Simulation summary

Calculations on Sc3Ca2N4 (R-3m) with PBEsol yield a bulk modulus of 93 GPa.

Calculations on Re2MoB6 (P63/mmc) with time-dependent r2SCAN yield a main peak of electron energy loss by TDDFT of 26.8 eV.

Calculations on K3C4S (P3m1) with r2SCAN+rVV10 yield a density of 1.70 g/cm³, an energy above competing phases of 27 meV/atom, a cohesive energy of 5.06 eV/atom and a states at Fermi level of 0.18 per eV per atom.

Calculations on hexagonal potassium hexafluoromanganate with r2SCAN+U yield a density of 3.18 g/cm³ and an energy above competing phases of -62 meV/atom. As measured, it has a density of 3.1 g/cm³ (hexagonal, X-ray diffraction).

With HSE06, we obtain for Bi2Ca2Te5 (P-3m1) a calculated band gap of 1.3 eV.

Calculations on ilmenite-type MnNiO3 (double counting: following, bands: r2scan, kelvin: 600, wavelength: 633) with r2SCAN+DMFT at 600 K with no U on the anions yield a gap of the paramagnet in DMFT's optics of 1.8 eV and an absorption coefficient at 633 nm by DMFT of 4.0 per μm. When MnNiO3 (rhombohedral, R-3) is measured, the band gap is 2.2 eV (nanostructure, UV-visible absorption).

With r2SCAN, we obtain for CaSrB12O8N8 (C2) (temperature: 300) a lattice thermal conductivity in its best direction at 300 K by the Boltzmann equation in r2SCAN of 17.50 W/(m K), a mean lattice thermal conductivity with one isotope of each element at 300 K by the Boltzmann equation in r2SCAN of 10.68 W/(m K), a share of the heat-carrying phonons' scattering that is by four-phonon collisions at 300 K by the Boltzmann equation in r2SCAN of 14.5 %, a free path beyond which half of the heat is carried at 300 K by the Boltzmann equation in r2SCAN of 10.9 nm, a lattice thermal conductivity along a at 300 K by the Boltzmann equation in r2SCAN of 4.96 W/(m K) and a lattice thermal conductivity along b at 300 K by the Boltzmann equation in r2SCAN of 17.50 W/(m K).

With phonons alone in r2SCAN, at 300 K, we obtain for Sc3B4O (P63/mmc) a mean free path of electrons at 300 K in r2SCAN, with any correction for spin-orbit coupling of 10.9 nm and a phonon-limited resistivity at 300 K of 19.80 μΩ cm.

With HSE06, we obtain for Cr2SrO4 (Pnma) a calculated least direct gap of 4.51 eV, a density of 5.59 g/cm³ and an energy above competing phases of 65 meV/atom.

With r2SCAN, from the optical spectrum, we obtain for Ti3O2NF3 (Cmmm) a plasma energy of the free electrons of 3.77 eV.

With r2SCAN, we obtain for the Rh2ZrHfSb2(110) surface (P-4m2) a surface energy of 1.8 J/m2.

With phonons at Γ and the response to a field (r2SCAN+rVV10), we obtain for alpha-tin monoselenide a static permittivity, as AMSET was given it of 30.5 and a polar phonon's effective energy of 22 meV.

Calculations on MnMgF4 (P2/c) with r2SCAN+U (remark: the magnetic order is undecided) yield a net moment of 0.8 μB/atom.

With HSE06, we obtain for Ga4Ru (Im-3m) a calculated band gap of 0.0 eV.

With HSE06+D3, we obtain for HfSeS2 (P21/m) a calculated least direct gap of 1.17 eV, a density of 6.43 g/cm³ and an energy above competing phases of 57 meV/atom.

With HSE06, we obtain for Mg2PbO4 (Imma) a calculated least direct gap of 2.54 eV.

With PBEsol, we obtain for Al3Fe3Mn2 (C2/m) a phonon-limited resistivity at 300 K along the best direction of 47.06 μΩ cm, a mean spin polarisation of a current that phonons alone scatter of 31 %, a size of the mean spin polarisation of a current that phonons alone scatter of 31 % and a largest spin polarisation along any direction of a current that phonons alone scatter of 51 %.

Calculations on Sc5As4Se (I4/m) with r2SCAN yield a density of 4.89 g/cm³, an energy above competing phases of -1 meV/atom and a states at Fermi level of 0.21 per eV per atom.

With r2SCAN+rVV10, from the optical spectrum, we obtain for Os5Sc15C19 (Cm) (wavelength: 633, thickness: 10) a plasma energy of the free electrons of 2.13 eV.

With HSE06, we obtain for orthorhombic LaInO3 (Pnma) a calculated least direct gap of 4.34 eV, a density of 7.16 g/cm³ and an energy above competing phases of -15 meV/atom.

With r2SCAN+U, we obtain for WAlO4 (C2/m) a calculated least direct gap of 2.10 eV.

Calculations on the GaMgLi2(111) surface (F-43m) with PBEsol yield a surface energy of 0.8 J/m2.

With r2SCANh, we obtain for brannerite cadmium metavanadate an energy of formation of -2.3 eV/atom.

Calculations on SiTe2 (I-43m) with r2SCAN yield an energy of formation of -0.1 eV/atom.

Calculations on MoVSr2O6 (P4/mmm) with r2SCAN yield a density of 5.78 g/cm³, an energy above competing phases of 13 meV/atom, a cohesive energy of 5.95 eV/atom and a states at Fermi level of 0.27 per eV per atom.

With an index that was given by hand, we obtain for Mo4ReN3 (P3m1) (gap: HSE06, wavelength: 365, period: 100, width: 30, height: 150) (remark: with an index that was given by hand) a wire-grid extinction ratio at 365 nm of 56.9 dB, a wire-grid transmittance at 365 nm of 58 %, a film's refractive index n at 365 nm of 3.99 and a film's extinction coefficient k at 365 nm of 2.63.

With Boltzmann equation in r2SCAN, we obtain for cristobalite-type boron arsenate (temperature: 300, grain: 20) a mean lattice thermal conductivity at 300 K by the Boltzmann equation in r2SCAN of 42.23 W/(m K), a lattice thermal conductivity in its worst direction at 300 K by the Boltzmann equation in r2SCAN of 37.44 W/(m K), a ratio of the best direction's lattice thermal conductivity to the worst's at 300 K by the Boltzmann equation in r2SCAN of 1.19, a mean width of the phonons, as a share of their frequency, at 300 K by the Boltzmann equation in r2SCAN of 0.69 %, a share of the lattice thermal conductivity that is tunnelling between modes at 300 K by the Boltzmann equation in r2SCAN of 0.23 % and a mean lattice thermal conductivity in r2SCAN at 300 K in grains of 20 nm of 9.9 W/(m K).

Calculations on the TcTa3(118) surface (P4/nmm) with r2SCAN yield a work function of 3.8 eV.

With G₀W₀@r2SCAN, with spin-orbit coupling where it matters, averaged at 300 K, over all directions, we obtain for InZnSbTe (R3m) (start: r²SCAN, carriers: holes) a mean hole mass by G0W0 of 0.18 mₑ.

Calculations on Ta2NaKO4 (P-3m1) (temperature: 300) with Boltzmann equation in PET-MAD, on a structure that the potential relaxed and DFT didn't yield a mean lattice thermal conductivity at 300 K by the Boltzmann equation in a learned potential of 33.68 W/(m K), a lattice thermal conductivity in its best direction at 300 K by the Boltzmann equation in a learned potential of 47.36 W/(m K), a lattice thermal conductivity in its worst direction at 300 K by the Boltzmann equation in a learned potential of 6.33 W/(m K), a ratio of the best direction's lattice thermal conductivity to the worst's at 300 K by the Boltzmann equation in a learned potential of 7.48, a mean lattice thermal conductivity with one isotope of each element at 300 K by the Boltzmann equation in a learned potential of 34.05 W/(m K) and a mean width of the phonons, as a share of their frequency, at 300 K by the Boltzmann equation in a learned potential of 0.74 %.

With Boltzmann equation in PET-MAD, on a structure that the potential relaxed and DFT didn't, we obtain for Zn4Pb2O7 (Pna21) (temperature: 300) a mean width of the phonons, as a share of their frequency, at 300 K by the Boltzmann equation in a learned potential of 9.75 %.

Calculations on InHgSbTe (R3m) (temperature: 300) with Boltzmann equation in PET-MAD, on a structure that the potential relaxed and DFT didn't yield a mean lattice thermal conductivity at 300 K by the Boltzmann equation in a learned potential of 1.80 W/(m K), a lattice thermal conductivity in its best direction at 300 K by the Boltzmann equation in a learned potential of 1.91 W/(m K), a lattice thermal conductivity in its worst direction at 300 K by the Boltzmann equation in a learned potential of 1.58 W/(m K), a ratio of the best direction's lattice thermal conductivity to the worst's at 300 K by the Boltzmann equation in a learned potential of 1.21, a mean lattice thermal conductivity with one isotope of each element at 300 K by the Boltzmann equation in a learned potential of 1.81 W/(m K) and a mean width of the phonons, as a share of their frequency, at 300 K by the Boltzmann equation in a learned potential of 4.05 %.